First-principles data

Q: What does OFR2 give for La4RuAg2 in C2/m (at 6 GPa)?
A: The density of states within about 0.2 eV of the Fermi level is 0.792 states/eV per atom.

Q: What does HSE06 hybrid DFT give for SrRuFeO<sub>6</sub> in P-31c, #163 ((0001) biaxial strain, ε = -4.5%)?
A: The magnetic moment is 0.67 μB/atom.

Task: estimate the GAM result for Zn<sub>4</sub>InPbSi<sub>2</sub>As<sub>8</sub> in Amm2, #38.
Answer: volume 25.4 Å³/atom

Task: estimate the r2SCAN meta-GGA result for Lu<sub>3</sub>O in P6<sub>3</sub>22, #182.
Answer: elastic constant C33 146.3 GPa, elastic constant C44 51.08 GPa, Poisson's ratio (Hill average) 0.243, longitudinal speed of sound in a polycrystal 3.640 km/s, transverse speed of sound in a polycrystal 2.120 km/s and elastic Debye temperature 253.9 K

Task: estimate the DFT-LDA result for AgInGa<sub>5</sub> in P4/mmm, #123 ((110) biaxial strain, ε = -2.4%).
Answer: theoretical band gap 0.00 eV

Task: estimate the DFT (PBEsol) result for FeAu<sub>5</sub> in C2/m, #12.
Answer: density of states within about 0.2 eV of the Fermi level 0.594 states/eV per atom, spin polarisation near the Fermi level -53.02 % and largest spin moment on one atom 2.994 μB

Q: What does HSE12s give for FeB in P-6m2, #187?
A: The density of states within about 0.2 eV of the Fermi level is 0.277 states/eV per atom and the mean Fermi velocity is 5.590 10⁵ m/s.

Task: estimate the r2SCAN meta-GGA result for Ni<sub>3</sub>CuAl<sub>2</sub> in P3m1, #156 ((11-20) biaxial strain, ε = +2.4%).
Answer: strain normal to the (11-20) plane -1.762 %

Task: estimate the PET-OMat-S (machine-learned potential) result for Sc<sub>2</sub>GeO<sub>5</sub> in C2/c, #15 (uniaxially strained by +2% along [010]).
Answer: volume 13.2 Å³/atom
When unstrained Sc2GeO5 (C2/c) is measured, the volume is 12.69 Å³/atom (diffraction).

Q: What does r2SCAN meta-GGA give for LaPtGa3 in I4mm?
A: The volume is 20.0 Å³/atom.

Task: estimate the rev-vdW-DF2 result for TiS<sub>2</sub>O<sub>6</sub> in P-3m1, #164.
Answer: onset of strong absorption (10 per μm) 2.854 eV, reflectance at 589 nm 19.39 %, refractive index at 589 nm 2.574, extinction coefficient at 589 nm 0.035, refractive index at 193 nm 1.507 and extinction coefficient at 193 nm 0.258

Task: estimate the r2SCAN meta-GGA result for MgHg<sub>2</sub>Zn<sub>3</sub>S<sub>6</sub> in Pmm2, #25 (at 2 gigapascals).
Answer: theoretical band gap 1.46 eV